r2SCAN predicts that a (116)-oriented surface of ScMn2Ga5 intermetallic (space group I4/mmm) has a γ_surf of 1.19 J m-2.
derived from AMSET without the carriers' screening of phonons (r2SCAN's bands fitted to HSE06's, with spin-orbit coupling), and from the phonons' Boltzmann equation (r2SCAN+rVV10) gives orthorhombic MgGeN2 (space group Pna21) a peak p-type ZT at 300 K with the calculated lattice thermal conductivity of 0.0022.
r2SCAN predicts that NdAgZn2 intermetallic (space group Pnma) has a ρ of 7.97 g/cc, a decomposition energy ΔEd (compound minus competing phases) of 2 meV per atom and a DOS(EF) of 0.63 per eV per atom.
HSE06 with spin-orbit coupling gives the gallium telluride Ga2Te5 (space group C2/m) an offset of the lowest direct bandgap above the fundamental bandgap (HSE06 hybrid functional with spin–orbit interaction) of 0.28 eV and an Eg(HSE06) − Eg(HSE06+SOC) of 0.02 eV.
r2SCAN+rVV10 predicts that Sc4GeTe4 (space group Ibam) has a V/N of 26.0 Å^3/atom.
r2SCAN predicts that the (201) surface of Ag5Au4Sn (space group P-1) has a γ_surf of 0.80 J m-2.
r2SCAN gives the zirconium gallium carbide Zr3Ga3C (space group Fd-3m) a net magnetic moment μ of 0.00 μ_B/atom.
r2SCAN+rVV10 gives ZrSiTe (space group P4/nmm) a bulk modulus K of 53 GPa. Measurements on it find a bulk modulus of 40.9 GPa (single crystal, high-pressure single-crystal X-ray diffraction).